First-principles data

K2AuH in R-3m | HSE06 | calculated smallest valence-to-conduction band gap at the same k-point 2.879 eV
ordered Sc0.5Al0.5N in #129 | M08-HX | calculated smallest valence-to-conduction band gap at the same k-point 3.980 eV
Ag4TiTe4 in I-42m, -1.5% biaxial strain in the (110) plane | HSE06 | calculated smallest valence-to-conduction band gap at the same k-point 1.871 eV | strain energy Es 2.763 meV atom⁻¹ | mean in-plane stress σ∥ (positive = tensile) -0.991 GPa
GeSe2 in #43 | HSE06 | calculated smallest valence-to-conduction band gap at the same k-point 2.630 eV; vs experimental value: GeSe2 (P21/c): band gap = 2.5 eV (crystalline)
BaCaBeSb2 in #36, under biaxial strain of +1.6% in the (100) plane, other dimensions fixed | HISS | calculated smallest valence-to-conduction band gap at the same k-point 1.120 eV | strain energy Es 4.243 meV atom⁻¹ | mean in-plane stress σ∥ (positive = tensile) 1.369 GPa
ordered Si1.5Ge0.5C3 in #8, biaxially strained by -1.5% in the (100) plane | RS-DDH | calculated smallest valence-to-conduction band gap at the same k-point 1.853 eV
Lu3ScS8 in #1 | DSH | calculated smallest valence-to-conduction band gap at the same k-point 3.312 eV
ZrSnO4 in #65, external pressure of 4 GPa | rSCAN | calculated smallest valence-to-conduction band gap at the same k-point 2.937 eV
K3H2F in #71 | r2SCAN | calculated smallest valence-to-conduction band gap at the same k-point 4.493 eV
ordered Mg0.125Cd0.875S in #156 | rSCAN | calculated smallest valence-to-conduction band gap at the same k-point 1.845 eV
CuMn2InS4 in #121 | HSE06 | calculated smallest valence-to-conduction band gap at the same k-point 2.395 eV | maximum atom-resolved spin moment 4.427 μ_B
Pb4SnSTe4 in R-3m, +2% biaxial strain in the (10-10) plane | GW (G₀W₀@r2SCAN) | calculated smallest valence-to-conduction band gap at the same k-point 0.680 eV
K2SeO4 in #139 | HISS | calculated smallest valence-to-conduction band gap at the same k-point 3.586 eV
Lu2Zn2AsSbO2 in P4mm | LDA | calculated smallest valence-to-conduction band gap at the same k-point 0.438 eV
Se in #63 | HSE06+D3 | calculated smallest valence-to-conduction band gap at the same k-point 1.637 eV; vs experimental value: Se (P3221): smallest direct gap = 1.95 eV (at an unstated temperature)
Sc3In2GaN6 in #156 | evGW@r2SCAN | calculated smallest valence-to-conduction band gap at the same k-point 2.336 eV
AlB2P3 in P3m1, +0.75% uniaxial strain along [0001] | HSE06 | calculated smallest valence-to-conduction band gap at the same k-point 2.227 eV | strain energy Es 0.800 meV atom⁻¹ | σ (uniaxial, tension positive) 2.420 GPa
Ruddlesden-Popper Sr2TiO4 | r2SCAN | calculated smallest valence-to-conduction band gap at the same k-point 2.591 eV
RbBa2TaO5 in Immm, +0.8% biaxial strain in the (010) plane | r2SCANh | calculated smallest valence-to-conduction band gap at the same k-point 4.513 eV
Ga3Al2As4Sb in #160 | r2SCANh | calculated smallest valence-to-conduction band gap at the same k-point 0.884 eV
Sr2CdBi2 in #36, fixed Sr2MgBi2 cell | HSE06 | calculated smallest valence-to-conduction band gap at the same k-point 0.443 eV
Cs2NaYBr6 in Fm-3m, on the lattice of Cs2NaYCl6 | r2SCAN | calculated smallest valence-to-conduction band gap at the same k-point 4.664 eV
Ga2Al2P3Sb in #160, strained +4.5% in shear between [0001] and [1-100] | HSE06 | calculated smallest valence-to-conduction band gap at the same k-point 0.857 eV | strain energy Es 5.942 meV atom⁻¹ | shearing stress (τ) 1.903 GPa
NaInGeF6 in #149 | r2SCAN0+SOC | calculated smallest valence-to-conduction band gap at the same k-point 6.002 eV